{"compound": "CaTi2O4-type magnesium chromite", "method": "optB86b-vdW", "isotropic shear modulus [GPa]": 101, "Young's modulus (isotropic average) [GPa]": 257, "isotropic Poisson's ratio": 0.279, "elastic constant C11 [GPa]": 348, "elastic constant C12 [GPa]": 118, "elastic constant C13 [GPa]": 74.6}
{"compound": "rubidium calcium trifluoride (RbCaF3)", "space_group": "Pm-3m", "method": "r2SCAN+D4", "isotropic shear modulus [GPa]": 30.0, "Young's modulus (isotropic average) [GPa]": 76.4, "isotropic Poisson's ratio": 0.272, "elastic constant C11 [GPa]": 123, "elastic constant C12 [GPa]": 22.1, "elastic constant C13 [GPa]": 22.1, "experiment": "shear modulus 27.28 GPa (cubic perovskite, 298 K, Hill average of measured single-crystal elastic constants, ultrasonic pulse), Poisson's ratio 0.27 (perovskite, 298 K, Hill average of measured single-crystal constants, ultrasonic pulse)"}
{"compound": "hexagonal yttrium monoaluminate", "system": "on the r2SCAN structure", "method": "HSE06 with spin-orbit coupling", "calculated direct gap Eg^dir [eV]": 5.70}
{"compound": "ZnWO4", "space_group": "P2/c", "method": "DFT (r2SCAN)", "remark": "of the electrons alone, at long wavelengths", "index of refraction": 2.21, "double refraction": 0.160, "experiment": "refractive index 2.19 (single crystal, at 633 nm)"}
{"compound": "dipotassium tetraborate (K2B4O7)", "space_group": "P-1", "method": "revTPSS", "volume per atom [Å3/atom]": 12, "experiment": "volume 11.92 Å³/atom (diffraction)"}
{"compound": "Tl4PbTe3", "space_group": "I4/mcm", "method": "optB88-vdW", "a [Å]": 8.962, "c lattice constant [Å]": 13.357, "experiment": "a = 8.849, c = 13.059 Å (diffraction)"}
{"compound": "iron(II) orthosilicate olivine", "method": "optB86b-vdW", "remark": "in its own antiferromagnetic order", "net magnetic moment μ [μB/atom]": 0.0}
{"compound": "inverse spinel cupric ferrite", "space_group": "Imma", "method": "hybrid DFT (HSE06)", "ΔEf [eV per atom]": -1.4, "experiment": "CuFe2O4 (phase not stated): formation enthalpy -966.5 kJ/mol (298 K)"}
{"compound": "barium orthovanadate (Ba3V2O8)", "space_group": "R-3m", "method": "revTPSS", "ΔEf [eV per atom]": -2.9}
{"compound": "zinc antimonate (ZnSb2O6)", "space_group": "P42/mnm", "method": "DFT-PBE", "a [Å]": 4.754, "c lattice constant [Å]": 9.416, "experiment": "a = 4.67, c = 9.26 Å (trirutile)"}
{"compound": "α-ThSi2-type lanthanum disilicide", "space_group": "I41/amd", "method": "BEEF-vdW", "ΔEf [eV per atom]": -0.6, "experiment": "formation enthalpy -44.4 kcal/mol (298 K)"}
{"compound": "hexaindium heptasulfide (In6S7)", "space_group": "P21/m", "method": "B3LYP", "ΔEf [eV per atom]": -0.6}
{"compound": "perovskite potassium trifluorocuprate(II)", "space_group": "I4/mcm", "method": "PBE0", "remark": "in its own antiferromagnetic order", "net magnetic moment μ [μB/atom]": 0.0}
{"compound": "Ba3V4O13", "space_group": "C2/c", "method": "DFT-PBE", "remark": "it relaxed far from the starting structure; of the electrons alone, at long wavelengths", "index of refraction": 1.85, "double refraction": 0.0550}
{"compound": "cubic caesium lead chloride", "space_group": "Pm-3m", "method": "revPBE+D3", "isotropic shear modulus [GPa]": 10.1, "Young's modulus (isotropic average) [GPa]": 26.2, "isotropic Poisson's ratio": 0.303, "elastic constant C11 [GPa]": 51.8, "elastic constant C12 [GPa]": 7.4, "elastic constant C13 [GPa]": 7.4, "experiment": "shear modulus 5.67 GPa (cubic perovskite, single crystal, 323 K, isotropic Hill average from single-crystal elastic constants, ultrasonic pulse), Poisson's ratio 0.373 (cubic perovskite, single crystal, 323 K, isotropic Hill average from single-crystal elastic constants, ultrasonic pulse)"}
{"compound": "B2 IrAl", "space_group": "Pm-3m", "method": "optB88-vdW", "a [Å]": 3.016, "experiment": "a = 2.988 Å (B2, Ir-rich, nominal 49 at.% Al, ingot alloy, XRD)"}
{"compound": "C15 GdFe2", "method": "vdW-DF2", "volume per atom [Å3/atom]": 18}
{"compound": "L21 Ni2HfAl", "method": "BEEF-vdW, with its ensemble's spread", "ΔEf [eV per atom]": -0.6, "experiment": "formation enthalpy -232.8 kJ/mol (high-temperature direct synthesis calorimetry)"}
{"compound": "chalcopyrite manganese germanium diarsenide", "method": "B3LYP", "calculated band gap Eg [eV]": 1.8}
{"compound": "monocalcium gallate (CaGa2O4)", "space_group": "Pna21", "method": "HSE06+D3", "high-frequency relative permittivity": 3.14}
{"compound": "zabuyelite (dilithium carbonate)", "method": "DFT-PBEsol", "volume per atom [Å3/atom]": 10, "experiment": "volume 9.74 Å³/atom (diffraction)"}
{"compound": "LiBa4Ga5Se12", "space_group": "P-421c", "system": "on the r2SCAN+rVV10 structure", "method": "G₀W₀@r2SCAN, plus r2SCAN's shift by spin-orbit coupling", "calculated direct gap Eg^dir [eV]": 3.35}
{"compound": "rock salt lithium hydride", "method": "DFT (LDA)", "ΔEf [eV per atom]": -0.5, "experiment": "formation enthalpy -90.5 kJ/mol (rock-salt, 298 K)"}
{"compound": "boron nitride (BN)", "space_group": "F-43m", "method": "r2SCAN+D4", "bulk modulus B [GPa]": 397, "experiment": "bulk modulus 387 GPa (cubic)"}